Calculated properties

According to LDA, ordered Ge$_{0.5}$Sn$_{0.5}$O (Cmc2$_{1}$) has an E$_{f}$ of -1.39 eV per atom.

According to PBE, ZrNbN$_{2}$ (P-6m2) has an E$_{f}$ of -1.40 eV per atom.

At the GFN1-xTB (tight binding) level, SnSi2Ge3 (Cm) (Cm order) shows a bulk modulus of 72 GPa.

According to vdW-DF-cx, MgGeO$_{2}$ (P4/nmm) has a volume per atom of 15.5 Å³/atom.

According to PET-MAD-S 1.6 (machine-learned potential), Pb$_{5}$Mg$_{3}$S$_{7}$Se (R3m) (-0.8% equibiaxial strain in (0001)) has a volume per atom of 23.3 Å³/atom.

According to PBE, Al$_{5}$InP$_{6}$ (Pmm2) (with the lattice vectors of InAl$_{5}$As$_{6}$) has a calculated band gap E$_{g}$ of 1.64 eV.

At the HSE06@PBE level, HgCd$_{4}$S$_{2}$Te$_{3}$ (Cm) (+2% equibiaxial strain in (100)) shows a calculated band gap E$_{g}$ of 0.75 eV.

According to PBEsol, CdCaF$_{4}$ (P4/mmm) has a direction-averaged hole mass m$_{h}$ (harmonic mean) of 1.957 m₀.

According to LDA, tetragonal bismuth ferrite (remark: not the ground state; doubtful: it includes the strain energy of another functional's geometry) has an E$_{f}$ of -1.30 eV per atom.

At the LDA (VWN) level, SnMoS$_{4}$ (P-3m1) shows a mean density of states in a window of roughly ±0.2 eV centred on E$_{F}$ of 0.232 states/eV per atom.

According to SevenNet-0 (machine-learned potential), Cu2AlGaSe4 (P-3m1) (remark: without LO-TO splitting) has a highest-frequency Γ mode without LO–TO splitting of 344 cm⁻¹.

According to MACE-MPA-0 (machine-learned potential), AlGaCu$_{2}$O$_{4}$ (P-3m1) has a minimum optical phonon frequency ω$_{min}$ at the Γ point (imaginary modes negative) of 62.43 cm⁻¹.

At the PBEsol level, KSe$_{3}$Cl (R3m) shows an E$_{f}$ of -0.40 eV per atom.

According to r²SCAN, PtZrSi$_{2}$ (Pmn2$_{1}$) (+2.4% equibiaxial strain in (001)) has a calculated band gap E$_{g}$ of 0.00 eV.

According to PBEsol, AlInO$_{3}$ (R32) has a volume per atom of 10.6 Å³/atom.

According to LDA, GaSc$_{3}$O$_{6}$ (R3) (with the lattice vectors of In$_{3}$GaO$_{6}$) has a calculated minimum direct band gap of 4.013 eV.

At the PBE level, CoZnOS (P3m1) (+2.4% biaxial strain in the (0001) plane) shows a calculated band gap E$_{g}$ of 0.00 eV.

At the SevenNet-l3i5 (machine-learned potential) level, SnGeSeTe (Amm2) (-2.25% biaxial strain in the (001) plane, other dimensions held) shows a total energy per atom referenced to zero strain of 11.92 meV atom⁻¹ and an average in-plane normal stress (+ tensile, − compressive) of -3.155 GPa.

According to PET-MAD-S 1.6 (machine-learned potential), a sheet of MoWTe4 (+0.75% biaxial strain in its plane) (remark: without LO-TO splitting) has a highest-frequency Γ mode without LO–TO splitting of 274 cm⁻¹.

At the PBE level, In$_{4}$YN$_{5}$ (R-3m) (remark: doubtful: it includes the strain energy of another functional's geometry) shows an E$_{f}$ of -0.09 eV per atom.

According to LDA, ZrTi2O6 (C2) (-0.75% biaxial strain in the (100) plane) has an effective mass of electrons of 1.25 m₀.

According to GW (G0W0 from PBE), wurtzite boron phosphide (P6$_{3}$mc) has a calculated minimum direct band gap of 3.584 eV. As measured, BP (F-43m) has a smallest direct gap of 4.25 eV (film, photo- and electroreflectance).

At the PBEsol level, 4H-silicon carbide (uniaxial [0001] strain of -3%) shows a minimum optical phonon frequency ω$_{min}$ at the Γ point (imaginary modes negative) of 188.3 cm⁻¹ and a mean clamped-ion dielectric constant of 7.105. Experiment gives unstrained SiC (4H, P63mc) an electronic permittivity of 6.78 (along c).

At the optB88-vdW level, hcp lutetium (+3% biaxial strain parallel to (0001), zero out-of-plane strain) shows a calculated band gap E$_{g}$ of 0.00 eV. When unstrained Lu (P63/mmc) is measured, the band gap is 0 eV (a metal, no gap).